Computed values

AlCo2Si2 (space group P-3m1, no. 164), Al-site Sn (Sn_Al), 1 in 9 by DFT (r2SCAN) → a 3.922 angstrom, lattice constant c 4.586 angstrom, avg. dopant–NN distance (6 neighbors) 2.442 angstrom, relative change in mean atomic volume 1.517 %
Al3IrTa2 (space group P63/mmc, no. 194) by DFT (r2SCAN) → a 5.130 angstrom, lattice constant c 8.029 angstrom, mass per unit volume 11.53 g cm⁻³, nearest-neighbor distance averaged over all atoms 2.630 angstrom, closest atom–atom distance 2.510 angstrom
Zn2PN3 (space group Cmc21, no. 36), P-site Ni (Ni_P), 25% Ni by DFT (r2SCAN) → a 9.324 angstrom, b 5.419 angstrom, lattice constant c 5.044 angstrom, avg. dopant–NN distance (4 neighbors) 1.819 angstrom, relative change in mean atomic volume 1.691 %
B2 AlNi (space group Pm-3m, no. 221), Al-site Hf (Hf_Al), 6.25% Hf by DFT (r2SCAN) → a 2.887 angstrom, avg. dopant–NN distance (8 neighbors) 2.552 angstrom, relative change in mean atomic volume 2.482 %
La2GeI2 (space group R-3m, no. 166) by r2SCAN+D3(BJ) → a 4.475 angstrom, lattice constant c 32.58 angstrom [measured: a = 4.465, c = 32.591 Å (3-layer polytype, diffraction)]
kagome-staircase V2Ni3O8, O-site F (F_O) (site 2 of 3), 1 in 16 by DFT (r2SCAN) (remark: doubtful) → a 5.898 angstrom, b 11.41 angstrom, lattice constant c 8.202 angstrom, mean separation between the doped site and its nearest neighbour (NN) 1.917 angstrom, relative change in mean atomic volume 0.743 %
Zn3AuSc4 (space group P4/mmm, no. 123), Zn-site Mg (Mg_Zn) (site 3 of 3), 1 in 12 by DFT (r2SCAN) → a 4.751 angstrom, lattice constant c 6.691 angstrom, avg. dopant–NN distance (8 neighbors) 2.984 angstrom, relative change in mean atomic volume 1.268 %
CoY2LaSr (space group P2/m, no. 10), La-site Zr (Zr_La), 1 in 6 by DFT (r2SCAN) → a 5.240 angstrom, b 5.540 angstrom, lattice constant c 5.544 angstrom, avg. dopant–NN distance (2 neighbors) 2.529 angstrom, relative change in mean atomic volume -2.278 %
SnRe3S4Te4 (space group R3m, no. 160), S-site P (P_S) (next to 3 Re), 1 in 16 by DFT (r2SCAN) → a 7.080 angstrom, lattice constant c 20.75 angstrom, avg. dopant–NN distance (3 neighbors) 2.376 angstrom, relative change in mean atomic volume 0.072 %
AlMn (space group P4/mmm, no. 123), Al-site Ga (Ga_Al), 5% Ga by DFT (PBEsol) → a 2.725 angstrom, lattice constant c 3.430 angstrom, avg. dopant–NN distance (12 neighbors) 2.627 angstrom, relative change in mean atomic volume -0.071 %
NiPt6Co2 (space group Fmmm, no. 69) by DFT (r2SCAN) → a 3.841 angstrom, b 11.34 angstrom, lattice constant c 11.54 angstrom
WNbGeSi3 (space group P4mm, no. 99) by DFT (r2SCAN) → a 3.261 angstrom, lattice constant c 8.109 angstrom
ordered Ge0.75Si0.25 (space group Pmma, no. 51) by DFT (r2SCAN) → a 3.966 angstrom, b 3.970 angstrom, lattice constant c 11.20 angstrom
RhNbSi (space group Pnma, no. 62), Rh-site Au (Au_Rh), 1 in 8 by DFT (r2SCAN) → a 6.432 angstrom, b 3.753 angstrom, lattice constant c 7.347 angstrom, avg. dopant–NN distance (4 neighbors) 2.500 angstrom, relative change in mean atomic volume 1.009 %
D019 WCo3 (space group P63/mmc), As substituting for W, 1 in 6 by DFT (PBEsol) → a 5.035 angstrom, lattice constant c 4.038 angstrom, avg. dopant–NN distance (12 neighbors) 2.513 angstrom, relative change in mean atomic volume -0.583 %
ordered Hf0.5Ti0.5NiCuGa (space group P-4m2, no. 115) by DFT (r2SCAN) → a 4.219 angstrom, lattice constant c 6.029 angstrom